Task: estimate the rVV10 result for V3S2 (I4/mmm, tetragonal) (remark: without LO-TO splitting).
Answer: top zone-centre optical mode 391 cm^-1

Q: What does PBEsol give for Ba4N2HI (R-3m) (+2.25% uniaxial strain along [0001], other dimensions held) (remark: without LO-TO splitting)?
A: The top zone-centre optical mode is 669 cm^-1.

Q: What does r²SCAN give for Ba3FeBi2O9 (P-3m1, trigonal) (remark: without LO-TO splitting)?
A: The top zone-centre optical mode is 565 cm^-1.

Q: What does r²SCAN give for NbNiCu2 (P4mm, tetragonal) (remark: without LO-TO splitting)?
A: The top zone-centre optical mode is 258 cm^-1.

Q: What does PET-OMAD-S (machine-learned potential) give for Hf2RuN3 (Immm) (remark: without LO-TO splitting)?
A: The top zone-centre optical mode is 635 cm^-1.

Q: What does r²SCAN give for L12 Ag3In (+2.25% shear strain between [001] and [110]) (remark: without LO-TO splitting)?
A: The top zone-centre optical mode is 149 cm^-1.

Q: What does rVV10 give for Zr2Sn3S7Se3 (P3m1, trigonal) (remark: without LO-TO splitting)?
A: The top zone-centre optical mode is 325 cm^-1.

Task: estimate the PET-OMAD-S (machine-learned potential) result for SrMo2Si2C (P4/mmm) (+2.4% shear strain between [100] and [001]) (remark: without LO-TO splitting).
Answer: top zone-centre optical mode 590 cm^-1

Q: What does HSEsol give for MgRh2In (Fm-3m, cubic) (remark: without LO-TO splitting)?
A: The top zone-centre optical mode is 294 cm^-1.

Task: estimate the PBEsol result for strontium zinc oxide (P3_121, trigonal) (remark: without LO-TO splitting).
Answer: top zone-centre optical mode 625 cm^-1

Task: estimate the r²SCAN result for SrRhGe3 (I4mm) (at 2.5 GPa) (remark: without LO-TO splitting).
Answer: top zone-centre optical mode 247 cm^-1

Task: estimate the PBEsol result for MnP-type platinum silicide (-1% uniaxial strain along [001]) (remark: without LO-TO splitting).
Answer: top zone-centre optical mode 407 cm^-1

Task: estimate the r²SCAN result for HfRuRhIn (F-43m, cubic) (remark: without LO-TO splitting).
Answer: top zone-centre optical mode 200 cm^-1

Measurements on H4NF (P63mc) find a highest zone-centre phonon of 2876 cm⁻¹ (powder, Raman spectroscopy).
Task: estimate the LDA result for H4NF (P-43m, cubic) (remark: without LO-TO splitting).
Answer: top zone-centre optical mode 2981 cm^-1

Task: estimate the PET-OMat-S (machine-learned potential) result for Sn2Ge5C (Cmm2, orthorhombic) (-0.8% biaxial strain in the (100) plane) (remark: without LO-TO splitting).
Answer: top zone-centre optical mode 474 cm^-1

Q: What does PET-OMAD-S+D3(BJ) (machine-learned potential) give for silver tetrachloroaurate (C2/c, monoclinic) (+2% biaxial strain in the (001) plane, other dimensions held) (remark: without LO-TO splitting)?
A: The top zone-centre optical mode is 347 cm^-1.

Task: estimate the SevenNet-l3i5 (machine-learned potential) result for Co2NiGe2 (R3m, rhombohedral) (remark: without LO-TO splitting).
Answer: top zone-centre optical mode 266 cm^-1

Task: estimate the r²SCAN result for HgZn4SSe4 (R3m, rhombohedral) (+1% biaxial strain in the (10-10) plane, other dimensions held) (remark: without LO-TO splitting).
Answer: top zone-centre optical mode 309 cm^-1

Q: What does r²SCAN+D3(BJ) give for Ba5V4O15 (P-3m1, trigonal) (remark: without LO-TO splitting)?
A: The top zone-centre optical mode is 885 cm^-1.

Q: What does SevenNet-0 (machine-learned potential) give for Pb5Se4Te (R-3m, rhombohedral) (-2% biaxial strain in the (0001) plane) (remark: without LO-TO splitting)?
A: The top zone-centre optical mode is 139 cm^-1.

Q: What does PET-OMat-S (machine-learned potential) give for Mg3RhAl3Si2 (P-62m, hexagonal) (remark: without LO-TO splitting)?
A: The top zone-centre optical mode is 329 cm^-1.

Task: estimate the PBEsol result for L12 PdCu3 (Pm-3m) (at 4.5 GPa) (remark: without LO-TO splitting).
Answer: top zone-centre optical mode 263 cm^-1

In the lab, unstrained NbAs (body-centred tetragonal, non-centrosymmetric (C4v), I41md) shows a highest zone-centre phonon of 275 cm⁻¹ (single crystal, 300 K, Raman spectroscopy).
Q: What does vdW-DF3-opt2 give for niobium arsenide (I4_1md, tetragonal) (-1% biaxial strain in the (110) plane) (remark: without LO-TO splitting)?
A: The top zone-centre optical mode is 281 cm^-1.

Task: estimate the r²SCAN result for calcium indate (Fd-3m, cubic) (-1.2% biaxial strain in the (001) plane) (remark: without LO-TO splitting).
Answer: top zone-centre optical mode 603 cm^-1